Simulation summary

PBEsol, at 300 K with vibrations predicts that Ga2Al4Si5P5 (R3m) has a vibrationally corrected PBEsol equilibrium volume at 300 K of 20.56 Å³/atom. PBEsol, at 300 K with vibrations gives AcNbO$_{4}$ (I4$_{1}$/a) a vibrationally corrected PBEsol equilibrium volume at 300 K of 15.05 Å³/atom. PBEsol, at 300 K with vibrations gives Zr$_{4}$RuOsSi$_{4}$ (Cm) a vibrationally corrected PBEsol equilibrium volume at 300 K of 16.81 Å³/atom. PBEsol, at 300 K with vibrations predicts that B4Fe4Zn (Immm) has a vibrationally corrected PBEsol equilibrium volume at 300 K of 8.50 Å³/atom. PBEsol, at 300 K with vibrations predicts that PrOsC$_{2}$ (Amm2) has a vibrationally corrected PBEsol equilibrium volume at 300 K of 14.86 Å³/atom. PBEsol, at 300 K with vibrations gives C2LuU (R-3m) a vibrationally corrected PBEsol equilibrium volume at 300 K of 14.79 Å³/atom. PBEsol, at 300 K with vibrations predicts that LuB2C2 (P4/mbm) has a vibrationally corrected PBEsol equilibrium volume at 300 K of 9.60 Å³/atom. In experiments on LuB2C2 (P4/mbm), the volume is 9.76 Å³/atom (diffraction). PBEsol, at 300 K with vibrations gives Tb$_{2}$GeTe (R$\bar{3}$m) a vibrationally corrected PBEsol equilibrium volume at 300 K of 26.90 Å³/atom. PBEsol, at 300 K with vibrations gives K6Ba3P4 (R3m) a vibrationally corrected PBEsol equilibrium volume at 300 K of 32.74 Å³/atom. PBEsol, at 300 K with vibrations gives BaOsPF (P4/nmm) a vibrationally corrected PBEsol equilibrium volume at 300 K of 19.29 Å³/atom. PBEsol, at 300 K with vibrations gives PrB2C2 (I4/mcm) a vibrationally corrected PBEsol equilibrium volume at 300 K of 11.19 Å³/atom. In the lab, PrB2C2 (P4/mbm) shows a volume of 11.07 Å³/atom (diffraction). PBEsol, at 300 K with vibrations predicts that MgSnSb$_{2}$ (P$\bar{4}$m2) has a vibrationally corrected PBEsol equilibrium volume at 300 K of 34.39 Å³/atom.